Calculated properties

Q: What does r2SCAN meta-GGA give for V2IrB2 (P4/mbm, no. 127)?
A: The width of the spectral range with hyperbolic behavior is 0.00 eV, the CIELAB chroma C*ab is 3, the L* colour parameter is 78, the CIELAB red–green component is 3, the b* value is 0.00 and the lowest plasma energy ħω_p over all polarisations is 3.21 eV.

Task: estimate the r2SCAN+rVV10 result for NaAsS2 (P2_1/c, no. 14).
Answer: volume per atom 22.7 A^3/atom
In the lab, NaAsS2 (P21/c) shows a volume of 23.13 Å³/atom (diffraction).

Task: estimate the r2SCAN meta-GGA result for KGaSe2 (I4/mcm).
Answer: ε∞ 5.19

Q: What does r2SCAN+rVV10 give for Li3Al2 (R-3m, no. 166)?
A: The highest Drude plasma frequency along any direction is 5.46 eV and the plasma frequency spread Δωp (max − min) is 0.31 eV.

Q: What does linear response in PBEsol give for Zr2NbCN2 (I4/mmm, no. 139)?
A: The EPC constant λ is 0.62.

Q: What does HSE06 hybrid DFT give for Sr2MnZnSb2F2 (P-4m2)?
A: The calculated Eg^dir is 1.77 eV.

Task: estimate the DFT (PBEsol) result for CsNd2CuSe4 (Cmcm, no. 63).
Answer: minimum PBEsol frequency across phonons at cell-doubling wavevectors and optical phonons at the Brillouin-zone center 20 cm⁻¹

Task: estimate the r2SCAN meta-GGA result for double perovskite Ba2YIrO6.
Answer: max. atomic moment 0.85 Bohr magnetons, magnetic polarization J 0.16 T, absolute value of the spin polarization at EF 100 % and energy gain of the FM state over the most stable alternative spin configuration 45 meV per magnetic atom

Task: estimate the r2SCAN+rVV10, from the optical spectrum result for NaLiSbBr4 (I-4m2, no. 119).
Answer: Drude plasma frequency 4.11 eV

Q: What does HSE06 hybrid DFT give for Cs2SnO3 (Cmcm)?
A: The calculated energy gap is 4.18 eV.

Q: What does G0W0 from r2SCAN give for Ra2AcTaO6 (C2/m)?
A: The smallest vertical quasi-particle gap at the G₀W₀ level with an r²SCAN reference is 5.53 eV and the Eg,dir − Eg (G0W0 on r2SCAN) is 0.11 eV.

Q: What does r2SCAN meta-GGA give for Li2Tl2In (I4/mmm, no. 139)?
A: The magnetic moment per atom is 0.00 μB per atom.

Task: estimate the r2SCAN meta-GGA result for Ra4IrPt (R-3m, no. 166).
Answer: formation enthalpy -0.33 eV atom⁻¹

Task: estimate the r2SCAN+rVV10 result for La3ZrSb5 (P63/mcm).
Answer: calculated energy gap 0.00 eV

Task: estimate the r2SCAN+rVV10, averaged at 300 K result for indium sulfide bromide (InSBr) (Pmmn, no. 59).
Answer: ⟨mh*⟩ 0.99 m_e

Q: What does r2SCAN meta-GGA give for Na3Be2(N3)N2 (P2_1, no. 4)?
A: The magnetic moment per atom is 0.00 μB per atom.